With MS-PBEl, we obtain for CoAuCu2In8 [#139] a heat of formation of -0.1 eV atom⁻¹.
Calculations on tetraindium tritelluride [#58] with optPBE-vdW (remark: doubtful: it includes the strain energy of another functional's geometry) yield a heat of formation of -0.3 eV atom⁻¹. In experiments on In4Te3 (Pnnm), the formation enthalpy is -235.5 kJ/mol (powder, 298.15 K, bomb calorimetry of the reaction with Te to InTe).
With HSE06 hybrid DFT, we obtain for Pb2CdSnSe4 [R-3m] a heat of formation of -0.5 eV atom⁻¹.
With GGA-PBEsol, we obtain for Nb5CrMn4 [#123] a heat of formation of -0.1 eV atom⁻¹.
Calculations on BaInGaO4 [#74] with HSE06 hybrid DFT yield a heat of formation of -2.0 eV atom⁻¹.
With rev-vdW-DF2, we obtain for BiTaSe4 [C2/m] a heat of formation of -0.5 eV atom⁻¹.
Calculations on calcium zirconium trioxide [#167] with MACE-MPA-0 (machine-learned potential) yield a heat of formation of -3.4 eV atom⁻¹. Experiment gives CaZrO3 (Pnma) a formation enthalpy of -1776 kJ/mol (powder, 298.15 K, hydrofluoric acid solution calorimetry).
Calculations on InGa2S4 [#6] with MACE-MPA-0 (machine-learned potential) (remark: doubtful: it includes the strain energy of another functional's geometry) yield a heat of formation of -0.5 eV atom⁻¹.
Calculations on Ni5Au3 [#65] with DFT-LDA (remark: doubtful: it includes the strain energy of another functional's geometry) yield a heat of formation of 0.1 eV atom⁻¹.
With GGA-PBEsol, we obtain for AgSn [#166] a heat of formation of 0.0 eV atom⁻¹.
With GGA-PBEsol, we obtain for Cd3HgSeS3 [#44] a heat of formation of -0.5 eV atom⁻¹.
With optB88-vdW, we obtain for USn [#123] (remark: doubtful: it includes the strain energy of another functional's geometry) a heat of formation of 0.1 eV atom⁻¹.